DFT results

With optB88-vdW, we obtain for rhombohedral CrScS3 in R-3, rhombohedral a calculated width of the largest electronic gap close to E_F of 0.675 eV and a calculated E_gap (HOMO-LUMO) of 0.675 eV. Calculations on tetragonal AlInTiHf in P4mm, tetragonal with r²SCAN+D3(BJ)-ATM yield a density of electronic states g(E) within roughly 0.4 eV on either side of the Fermi level of 0.689 states/eV per atom. Calculations on a (010)-oriented monoclinic Al3Ga2AsSb4 surface in Cm, monoclinic (4.3-Å-thick slab) with HSE06 yield a surface energy of 0.49 J/m^2. Calculations on a neutral Cu vacancy (V_Cu) in hexagonal AlCu2Hf in P63/mmc, hexagonal (32-site supercell, all Δμ = 0 relative to the elemental phases) with LDA (remark: doubtful: it includes the strain energy of another functional's geometry) yield a formation enthalpy of 1.81 eV. As measured, CuSiO3 (dehydrated dioptase, R-3) has a band gap of 3.52 eV (powder, 300 K, UV-VIS reflectance). Calculations on orthorhombic copper metasilicate in Pmma, orthorhombic with MS1 (remark: not the ground state; doubtful) yield a calculated width of the largest electronic gap close to E_F of 1.646 eV. Calculations on orthorhombic Ni5ZrB2 in Immm, orthorhombic with PBEsol (remark: without LO-TO splitting) yield an ω_max(Γ) of 569 1/cm. Calculations on WMo3S4Se2Te2 in P3m1 with B1WC yield a calculated width of the largest electronic gap close to E_F of 0.350 eV and a calculated E_gap (HOMO-LUMO) of 0.350 eV. With r²SCAN, we obtain for the (0001) surface of Ni3AuSb8 in R-3 (3.6 Å film) a workfunction of 4.33 eV.